DFT results

intermetallic Cr3CoAl4 in P4/mmm was studied in WC, where its density of states within about 0.2 eV of the Fermi energy equals 0.529 states/eV per atom, its spin polarization around the Fermi energy equals -20.90 % and its largest on-site spin moment equals 2.539 μ_B.
dibismuth tritelluride in I4_1md was studied in PET-OMat-S (machine-learned potential), where its mean atomic volume equals 41.4 Å³/atom. In experiments on Bi2Te3 (R-3m), the volume is 33.95 Å³/atom (diffraction).
ordered Mg0.5Cd0.5S in Pmc2_1 was studied in hybrid DFT (HSE06), where its calculated smallest direct gap equals 3.268 eV.
Within GLLB-SC, Bi3SbS3Te3 in Pm is found to have a calculated band-gap energy of 0.91 eV.
Within rVV10, C2N4O4Te3 in C2/c is found to have a mean atomic volume of 17.3 Å³/atom.
Within mBJ, GeHfO3 in Pm-3m is found to have an onset energy of strong light absorption (abs. coeff. 10/μm) of 3.301 eV, a spectral reflectance at 589 nm of 20.66 %, a real refractive index (589 nm) of 2.667, a k (589 nm) of 0.000, a real refractive index (193 nm) of 1.506 and a k (193 nm) of 1.442.
Within evGW0@r2SCAN, kyanite (Al2SiO5) (-1.5% axial strain in the [010] direction) is found to have a calculated smallest direct gap of 9.306 eV. Experiment gives unstrained Al2SiO5 (kyanite, P-1) a band gap of 9.4 eV (300 K, normal-incidence specular reflectance).
Within MACE-MPA-0 (machine-learned potential), hafnium indium telluride (Hf2InTe4) in P2/m is found to have a Hill shear modulus of 16.80 GPa, a modulus of elasticity (Hill average) of 40.81 GPa, a Poisson's ratio νH in the Hill approximation of 0.215, a polycrystalline P-wave velocity of 2.597 km/s, a transverse acoustic velocity vT in polycrystalline form of 1.566 km/s and a Debye temperature from elastic constants of 159.1 K.